r2SCAN+rVV10 run on As2 Ba4 O1 [P21/m] finished: gap slope with pressure = 157 meV/GPa, calculated gap slope with log volume = -3.85 eV, calculated least direct gap slope with log volume = -3.57 eV, hydrostatic bulk modulus = 24.5 GPa
r2SCAN run on Ti4AuC2 (titanium gold carbide) [Cmcm] finished: unscreened plasma energy of free electrons = 3.12 eV, least unscreened plasma energy over polarisations = 1.94 eV, lowest plasmon = 15.20 eV, sunlight absorbed by an opaque piece = 47 %, daylight through a 10 nm film = 29 %, width of hyperbolic range = 0.00 eV
r2SCAN run on Mg-Ir compound Mg3Ir [Pnma] finished: resistivity times mean free path along worst axis = 20.1 ×10⁻¹⁶ Ω m²
r2SCAN+U shifted to the HSE06 gap run on MgTi8O16 (magnesium titanium oxide) [P1] finished: refractive index at 589 nm (at 40° from a) = 1.69, refractive index at 589 nm (at 15° from c) = 2.17, refractive index at 589 nm (at 39° from b) = 2.17
r2SCAN+rVV10 shifted to the HSE06 gap run on C4 Cl4 O2 S1 [C2/c] finished: refractive index at long wavelengths = 1.81, electronic permittivity = 3.29, refractive index at 589 nm = 1.88, birefringence at long wavelengths = 0.348, birefringence at 589 nm = 0.404, Abbe number = 14
r2SCAN shifted to the HSE06 gap run on Cd1 Ir1 O6 Te1 [P-31c] finished: refractive index at 589 nm (across c) = 1.85, refractive index at 589 nm (along c) = 1.71
HSE06 run on YPO4 [Cmcm] finished: calculated least direct gap = 7.83 eV, calculated band gap with spin-orbit coupling = 7.70 eV [expt.: YPO4 (I41/amd): optical gap = 8.55 eV (powder, 7 K, exciton peak in VUV luminescence excitation spectrum)]
r2SCAN run on SrIn2 [Imma] finished: mean interband ε2 from 800 to 2500 nm = 28
r2SCAN run on PtAuF6 (platinum gold fluoride) [P-1] finished: Neel temperature = 26 K, mean field temperature = 40 K, Curie Weiss temperature = 29 K, magnon bandwidth = 34 meV, fastest magnon speed = 6.9 km/s, slowest magnon speed = 1.6 km/s
r2SCAN run on La-Pd-Au compound La3Pd2Au4 [C2/m] finished: formation energy = -0.87 eV per atom
r2SCAN run on Nb-Mo-Rh compound Nb3Mo2Rh [P4/mmm] finished: nearest neighbours (Nb–Mo) = 2.74 Å, nearest neighbours (Nb–Rh) = 2.79 Å
r2SCAN run on Ce-Tl compound Ce3Tl5 [Cmcm] finished: formation energy = -0.45 eV per atom